Simulation summary

Calculations on NaBeN (space group P63/mmc) with DD-RSH-CAM yield a calculated smallest direct gap of 2.999 eV.

With HSE06, we obtain for InGa5N4As2 (space group #1) a density of states within about 0.4 eV of the Fermi energy of 0.030 states/eV per atom and an excess enthalpy over a mechanical mixture of Imm2 In3N2As and Imm2 Ga3N2As of 4.498 meV per atom.

Calculations on AgInGeTe3S (space group #1) with PBEsol yield a formation energy from the elements of -0.17 eV per atom.

Calculations on AgAlP2Se5S (space group P1) with BEEF-vdW yield an effective mass of electrons of 0.25 m_e.

With r2SCAN, we obtain for RaAlInTe4 (space group I222) a calculated smallest direct gap of 1.796 eV.

Calculations on Al5C3N (space group #186) (+1% uniaxial strain along [11-20]) with vdW-DF3-opt2 yield a calculated electronic band gap of 0.71 eV. Experiment gives unstrained Al5C3N (alloy, P63/mmc) a band gap of 2.2 eV.

Calculations on InGaAlSb2As (space group #9) with LDA yield a calculated electronic band gap of 0.16 eV.

With HSE06, we obtain for BaSr2As2 (space group P-3m1) (remark: doubtful: two programs disagree under PBEsol) a volume of 36.5 A^3/atom.

With PBEsol, we obtain for LaPd4Zn2 (space group I4/mmm) a softest optical mode frequency at q = 0 (negative if unstable) of 63.93 cm^-1, a phonon resistivity ρph perpendicular to c at T = 300 K of 12.06 μΩ cm, an e-ph resistivity at 300 K (I ∥ c) of 18.32 μΩ cm, an EPC constant λ of 0.293 and an electron mean free path at 300 K of 10.75 nm.

With PBEsol+DMFT, we obtain for ScPdGa5 (space group #123) a max. long-lived d moment (PM state) of 0.000 Bohr magnetons, a largest equal-time local magnetic moment of any d shell of 0.769 Bohr magnetons and an effective mass enhancement of 1.003.

Calculations on LaAlTe2 (space group #6) (-2.4% uniaxial strain along [001]) with HSE06 yield a maximum first-shell bond length around aluminum of 2.831 Å and an average transverse strain of 0.630 %.

With WC, we obtain for ZnSc2O (space group #160) a calculated electronic band gap of 0.00 eV.

With r2SCAN, we obtain for Sn2ZrS3Te3 (space group #156) a density of states within about 0.2 eV of the Fermi energy of 0.204 states/eV per atom.

Calculations on YPdLi4 (space group #216) with PBEsol yield a volume of 16.7 A^3/atom.

With PBEsol, we obtain for Zr4CN (space group #119) a softest optical mode frequency at q = 0 (negative if unstable) of 163.9 cm^-1, a phonon resistivity ρph perpendicular to c at T = 300 K of 26.44 μΩ cm, an e-ph resistivity at 300 K (I ∥ c) of 27.10 μΩ cm, an EPC constant λ of 0.320 and an electron mean free path at 300 K of 5.721 nm.

With r2SCAN, we obtain for VPd2Pt (space group #123) (-2.4% biaxial strain in the (100) plane) a cell parameter along the c axis of 3.829 Å, a mass density of 13.30 g cm⁻³, a mean NN distance of 2.686 Å, a shortest V–neighbor distance in the first coordination shell of 2.686 Å, a maximum first-shell bond length around vanadium of 2.758 Å and a perpendicular strain ε⊥ along the (100) normal of 2.878 %.